Simulation summary

Compound, Space group, System, expt., Method, Remark, Result
cubic SrHfO3, Pm-3m, -, -, DFT-LDA, -, mean electron effective mass 0.44 m_e
HfZrNbN3, "P3m1, no. 156", "+4.5% uniaxial strain along [0001], other dimensions held", -, DFT (PBE), -, calculated band gap 0.00 eV
TaNb6C7, "P-6m2, no. 187", -, -, PET-MAD-S 1.6 (machine-learned potential), -, volume 11.7 Å³/atom
Hg2SSe, P3m1, +1% uniaxial strain along [0001], -, PET-OMat-S (machine-learned potential), -, volume 29.0 Å³/atom
WGe3O8, C2, -, -, DFT (PBE), -, formation energy -1.54 eV/atom
Ta2NbC3, Immm, -, -, DFT (PBE), -, density of states within about 0.2 eV of the Fermi level 0.322 states/eV per atom
MoTeO4, Cmmm, -, -, TPSS, doubtful: it includes the strain energy of another functional's geometry, formation energy -1.24 eV/atom
NiCoIn, "P3m1, no. 156", -, -, SevenNet-0 (machine-learned potential), without LO-TO splitting, highest zone-center phonon frequency 195 cm-1
ZrSSe, -, "sheet, -1.6% biaxial strain in its plane", -, WC+SOC, doubtful: the gap is so narrow that the bands may be inverted, hole mass (harmonic mean over directions) 0.170 m_e
ScSb3Se3Te3, "Cm, no. 8", -, -, PBE+D3(BJ), -, volume 28.3 Å³/atom
HfWTi2O8, Cmm2, -, -, MS2, doubtful: it includes the strain energy of another functional's geometry, formation energy -2.96 eV/atom
V6AlSiC4, "P-6m2, no. 187", -, -, DFT-LDA, -, density of states within about 0.4 eV of the Fermi level 0.565 states/eV per atom
InSbSeTe2, "Imm2, no. 44", -1.2% biaxial strain in the (001) plane, -, DFT (PBEsol), -, "density of states within about 0.2 eV of the Fermi level 0.420 states/eV per atom; energy relative to the unstrained cell 2.386 meV/atom; mean in-plane stress, positive in tension -1.126 GPa"
hexagonal sodium bismuthide, "P63/mmc, no. 194", -, -, PET-OMat-S (machine-learned potential), without LO-TO splitting, highest zone-center phonon frequency 176 cm-1
HfSSe, -, two-dimensional crystal, -, r2SCAN meta-GGA, -, hole mass (harmonic mean over directions) 0.217 m_e
CdI2-type magnesium iodide, "P-3m1, no. 164", -1.6% biaxial strain in the (0001) plane, "unstrained MgI2 (P-3m1): volume = 34.18 Å³/atom (150 K, diffraction)", r2SCAN+D3(BJ), -, volume 33.6 Å³/atom
GeSi3O8, P-4, "+3% uniaxial strain along [100], other dimensions held", -, GLLB-SC, -, mean electron effective mass 0.69 m_e
Ga3Te2Se, -, "two-dimensional crystal, +4.5% biaxial strain in its plane", -, PET-OMAD-S+D3(BJ) (machine-learned potential), -, "energy relative to the unstrained cell 24.50 meV/atom; mean in-plane stress, positive in tension 2.143 N/m"
BaGaGeH, "P3m1, no. 156", on the lattice of SrGaGeH, -, DFT (PBEsol), -, bulk modulus 73 GPa
ErNi4Ag, "F-43m, no. 216", -, -, MACE-MPA-0 (machine-learned potential), -, bulk modulus 145 GPa
In3NP2, "Pm, no. 6", "-2.4% biaxial strain in the (001) plane, other dimensions held", -, PET-OMat-S (machine-learned potential), -, "energy relative to the unstrained cell 14.40 meV/atom; mean in-plane stress, positive in tension -4.485 GPa"
BiGaTe3, -, two-dimensional crystal, -, DFT-LDA, doubtful, electron affinity 4.26 eV
SnSiO4, "R-3m, no. 166", at 8 GPa, -, r2SCAN meta-GGA, -, volume 21.0 Å³/atom
copper antimony ditelluride, "R3m, no. 160", at 4 GPa, -, WC, doubtful: it relaxed to a cell whose proportions differ from the given one's by over 8%, density of states within about 0.2 eV of the Fermi level 0.569 states/eV per atom; mean Fermi velocity 7.269 10⁵ m/s